Simulation summary

With DFT (PBEsol), we obtain for FeNi (space group R-3m, no. 166) a magnetic moment of 1.57 Bohr magnetons per atom. As measured, Fe0.5Ni0.5 (alloy, Fm-3m) has a saturation moment per atom of 1.69 μB (experimental value quoted from Swartzendruber et al.).
With DFT (PBEsol), we obtain for CdMnTe2 (space group Pmn2_1, no. 31) (remark: not the ground state) a magnetic moment of 1.25 Bohr magnetons per atom.